Within BEEF-vdW, NiPdZn2As2 [P-4m2] (+1.5% uniaxial strain along [100], other dimensions held) is found to have a computed VBM–CBM gap of 0.00 eV.
Within r2SCAN meta-GGA, orthorhombic Fe3CoB2 [Fmm2] is found to have a N(E) within ~0.4 eV of EF of 0.529 states/eV per atom, a DOS spin polarization near EF of -53.63 %, a highest Gamma-point phonon wavenumber of the calculated cell of 581.5 cm^-1, a largest single-site spin moment (m_max) of 2.602 Bohr magnetons and an enthalpy of mixing ΔH_mix from the I4/mcm end members Fe2B and Co2B of -5.580 meV atom⁻¹.
orthorhombic Hf3SeS2 [Cmcm] was studied in LAK, where its N(E) within ~0.4 eV of EF equals 0.291 states/eV per atom.
Within PET-OMAD-S (machine-learned potential), rhombohedral Ag2HfWO6 [R-3] (remark: without LO-TO splitting) is found to have a highest Γ-point phonon frequency of 871 cm^-1.
monoclinic Sr3FeCu2O6 [C2/m] was studied in HSE12s (remark: doubtful), where its computed VBM–CBM gap equals 1.19 eV.
orthorhombic Ti2RuAl5 [Cmmm] was studied in DFT (PBEsol), where its ΔEf equals -0.47 eV per atom.
orthorhombic disilver telluride [Cmcm] was studied in HSEsol, where its computed min. direct gap equals 0.924 eV.
Within DFT (PBEsol), BeO2 [Pa-3] (remark: doubtful) is found to have a directionally averaged hole effective mass (harmonic mean) of 1.047 m₀.
scheelite-type zirconium orthogermanate ((001)-plane biaxial strain: +0.75%) was studied in rigid-ion Morse (force field), where its E_strain equals 2.199 meV atom⁻¹ and its average of the two in-plane principal stresses (tension taken as positive) equals 4.389 GPa.
Within r2SCAN meta-GGA, tetragonal Al3N2P [I-4m2] is found to have a min. optical phonon freq. at Γ (imag. as negative) of 189.5 cm^-1.
trigonal Eu2O2Se [P-3m1] (uniaxial ε_[11-20] = -3%, ε⊥ = 0) was studied in DFT (PBEsol) (remark: without LO-TO splitting), where its highest Γ-point phonon frequency equals 409 cm^-1.
monoclinic Li2HgSiSSe3 [Cm] was studied in DFT (PBEsol) (remark: without LO-TO splitting), where its highest Γ-point phonon frequency equals 490 cm^-1.
Within HSE06 hybrid DFT, orthorhombic platinum digermanide [Pnnm] is found to have an average volume per atom of 17.5 Å^3/atom. Experiment gives it a volume of 17.39 Å³/atom (diffraction).
orthorhombic ordered Si0.5Ge0.5 [Amm2] was studied in GFN1-xTB (tight binding), where its min. optical phonon freq. at Γ (imag. as negative) equals 60.95 cm^-1.
Within r2SCAN meta-GGA, rhombohedral Ag2SnGeBr6 [R3] (-4.5% strain applied along the [0001] axis) is found to have an E_strain of 1.956 meV atom⁻¹ and an axial stress under uniaxial loading (tensile positive) of -0.426 GPa.
Within PET-OMat-S (machine-learned potential), orthorhombic Cd2Hg3S3Se2 [Imm2] ((001)-plane biaxial strain: +2.4%, cell clamped out of plane) is found to have a min. optical phonon freq. at Γ (imag. as negative) of 23.46 cm^-1.